Calculated properties

Q: What does PBEsol give for the calcium oxide CaO2 in Pna21, no. 33 (ε_biax = -2% in the (001) plane)?
A: The average volume per atom is 11.9 Å^3/atom.

Q: What does SCAN give for Ta2Mo in P4/mmm?
A: The average volume per atom is 16.8 Å^3/atom.

Q: What does r2SCAN give for ordered Sc0.25In0.5Al0.25N in R3m, no. 160 (ε_biax = +2% in the (0001) plane)?
A: The average volume per atom is 11.6 Å^3/atom.

Q: What does optPBE-vdW give for Tl2SBr3Cl3 in Fmm2?
A: The average volume per atom is 29.2 Å^3/atom.

Task: estimate the r2SCAN result for MgPb2SSe2 in P-3m1, no. 164.
Answer: average volume per atom 25.5 Å^3/atom

Task: estimate the rVV10 result for Pt3S2Se4 in P3m1, no. 156.
Answer: average volume per atom 20.8 Å^3/atom

Q: What does r²SCAN+rVV10 give for ordered Sn0.25Ge0.75S in Pm, no. 6 (ε_biax = +2.4% in the (001) plane)?
A: The average volume per atom is 22.6 Å^3/atom.

Task: estimate the optB88-vdW result for LaCoGe3 in I4mm.
Answer: average volume per atom 19.6 Å^3/atom
Experiment gives it a volume of 18.67 Å³/atom (diffraction).

Q: What does PBEsol give for HfSSe in Pnma, no. 62?
A: The average volume per atom is 20.6 Å^3/atom.

Task: estimate the r²SCAN+rVV10 result for ordered Hf0.2Zr0.8S0.6Se1.4 in P3m1, no. 156.
Answer: average volume per atom 24.7 Å^3/atom

Task: estimate the optB86b-vdW result for ordered TiTa0.5Nb0.5C2 in P2/m, no. 10.
Answer: average volume per atom 10.7 Å^3/atom

Task: estimate the PBEsol result for Al2NP in P3m1, no. 156.
Answer: average volume per atom 15.0 Å^3/atom

Q: What does r2SCAN give for the Ta-Mo-Pt compound TaMoPt6 in P-6m2, no. 187?
A: The average volume per atom is 15.4 Å^3/atom.

Task: estimate the PET-OMat-S (machine-learned potential) result for the Ti-Mo-Cu compound Ti2Mo2Cu in I4/mmm, no. 139.
Answer: average volume per atom 15.3 Å^3/atom

Q: What does HSE06 give for the hafnium titanium phosphide Hf2Ti2P in P-3m1, no. 164?
A: The average volume per atom is 19.2 Å^3/atom.

Q: What does PET-OMAD-S (machine-learned potential) give for PtAl4Si in R-3m?
A: The average volume per atom is 17.3 Å^3/atom.

Task: estimate the r2SCAN result for the lanthanum indium fluoride LaInF6 in Fm-3m, no. 225 (ε_biax = +1% in the (001) plane).
Answer: average volume per atom 21.8 Å^3/atom

Task: estimate the PET-MAD-S 1.6 (machine-learned potential) result for ordered In0.2Ga0.8P0.2As0.8 in R3m, no. 160 (under 2 GPa).
Answer: average volume per atom 22.7 Å^3/atom

Q: What does r²SCAN+D3(BJ) give for rhombohedral perovskite BiAlO3?
A: The average volume per atom is 11.0 Å^3/atom.

Q: What does HSE06+D3(BJ) give for the niobium titanium sulfide NbTiS4 in P-1, no. 2?
A: The average volume per atom is 17.7 Å^3/atom.

Task: estimate the r2SCAN result for the lithium chromium indium oxide Li2CrInO4 in C2/m, no. 12.
Answer: average volume per atom 9.9 Å^3/atom

Task: estimate the CHGNet 0.3.0 (machine-learned potential) result for the sodium lead tin chloride Na2PbSnCl6 in R3, no. 146 ([0001] axis strained uniaxially by -2%).
Answer: average volume per atom 28.7 Å^3/atom

Task: estimate the r2SCAN result for BaHfP2O8 in P-3m1, no. 164.
Answer: average volume per atom 15.0 Å^3/atom

Q: What does PBEsol give for cubic BAs in F-43m, no. 216 ([001] axis strained uniaxially by -2%)?
A: The average volume per atom is 13.5 Å^3/atom.
As measured, unstrained BAs (F-43m) has a volume of 13.63 Å³/atom (diffraction).